{"formula": "Ga5AlN6", "sg": "P31m", "case": "+3% biaxial strain in the (0001) plane", "xc": "GGA-PBEsol", "out-of-plane strain ε⊥ for the (0001) orientation [%]": -1.448}
{"formula": "tetragonal NaScHf2O6", "sg": "I-42m, #121", "xc": "GGA-PBE", "calculated Eg (direct) [eV]": 3.165}
{"formula": "B2 TiFe", "case": "ε_biax = +3.6% in the (001) plane, all other strains zero", "xc": "GGA-PBEsol", "Fermi-surface average of vF [10⁵ m/s]": 4.000, "strain energy [meV/atom]": 48.89, "mean biaxial stress (tension positive) [GPa]": 16.13}
{"formula": "L12 TaIr3", "sg": "Pm-3m, #221", "xc": "vdW-DF-cx", "DOS within ~0.2 eV of EF [states/eV per atom]": 0.362, "Fermi-surface average of vF [10⁵ m/s]": 6.175, "VRH shear modulus G [GPa]": 227.4, "Hill-averaged Young's modulus [GPa]": 563.5, "elastic stiffness constant C11 [GPa]": 579.8, "elastic stiffness constant C12 [GPa]": 249.9}
{"formula": "SnCSi", "sg": "P3m1", "xc": "PET-MAD-S 1.6 (machine-learned potential)", "lowest q = 0 optical phonon frequency ν_opt (minus sign if imaginary) [1/cm]": 77.84}
{"formula": "tetragonal cobalt(II) fluoride", "sg": "P42/mnm, #136", "lab value": "ordered moment 2.57 μB (for Co, at a low temperature)", "xc": "r²SCAN+rVV10", "maximum local spin moment [Bohr magnetons]": 2.610}
{"formula": "rhombohedral bismuth selenide", "sg": "R-3m, #166", "xc": "PBE+D3", "lowest q = 0 optical phonon frequency ν_opt (minus sign if imaginary) [1/cm]": 43.64}
{"formula": "rhombohedral sodium hydroxide", "sg": "R3m, #160", "xc": "GW (G₀W₀@PBE)", "calculated bandgap [eV]": 6.32}